Simulation summary

Cr2NbC3 (space group P-3m1) by SevenNet-0 (machine-learned potential) -> V/N 9.4 Å³ per atom
Ga2TeSe (space group R3m) by PBE+D3(BJ) (remark: without LO-TO splitting) -> highest optical phonon frequency at Γ 288 cm-1
AgAl$_2$CuSc$_4$ (space group P4/mmm), (001) plane strained biaxially by +2% by DFT-LDA -> V/N 18.3 Å³ per atom
anti-K2NiF4-type Ca$_4$OSb$_2$ by SevenNet-l3i5 (machine-learned potential) -> V/N 25.9 Å³ per atom; vs experimental value: volume = 25.53 Å³/atom (diffraction)
Li$_3$Pb (space group Fm$\bar{3}$m) by DFT (PBEsol) -> average DOS within approximately ±0.2 eV of the Fermi level 0.328 states/eV per atom, average Fermi velocity 8.259 10⁵ m/s
Mg$_6$O$_7$Zn (space group R$\bar{3}$m), (11$\bar{2}$0) plane strained biaxially by -0.5% by DFT (PBE) -> m$_e$* 0.43 m_e
InN$_4$Sc$_2$Y (space group I4/mmm), +6.75% [110]/[001] shear strain by DFT-LDA -> m$_e$* 0.31 m_e
CaMgGe (space group F-43m) by WC -> m$_e$* 0.33 m_e
Bi2FeAlO6 (space group R3) by r2SCAN meta-GGA -> calculated bandgap energy 1.74 eV
face-centered cubic Pd by DFT (PBE) -> elastic stiffness constant C$_{44}$ 67.35 GPa; vs experimental value: C44 = 71.73 GPa (cubic, single crystal, 300 K)
Ge$_3$MoSi$_5$W$_3$ (space group P4mm), (001) plane strained biaxially by +2.4% by r2SCAN meta-GGA -> calculated bandgap energy 0.00 eV
hexagonal TeZn (space group P6$_3$mc) by MACE-MPA-0 (machine-learned potential) -> V/N 29.9 Å³ per atom; vs experimental value: volume = 27.59 Å³/atom (diffraction)
Ba$_2$CaReS$_6$ (space group I4/m), uniaxially strained by -3% along [001] by DFT (PBEsol) -> a-axis lattice constant 6.927 angstrom, lattice parameter c 9.874 angstrom, calculated density 4.860 g/cm^3, average nearest-neighbor distance 2.528 angstrom, d$_{min}$(S–first shell) 2.321 angstrom, longest S bond length in the first coordination shell 2.346 angstrom
CdCoF$_6$Li (space group P$\bar{3}$1c), in the ferromagnetic phase by rSCAN -> total magnetic moment per atom 0.44 Bohr magnetons per atom
Co3Ag (space group Pmmm), +1.5% biaxial strain in the (001) plane by DFT (PBEsol) -> a-axis lattice constant 2.637 angstrom, cell length b 3.513 angstrom, lattice parameter c 5.284 angstrom, calculated density 9.658 g/cm^3, average nearest-neighbor distance 2.409 angstrom, d$_{min}$(Ag–first shell) 2.637 angstrom
wurtzite GaN (space group P6$_3$mc) by DFT (PBE) -> Debye characteristic temperature from elastic data 608.6 K; vs experimental value: Debye temperature = 600 K (wurtzite)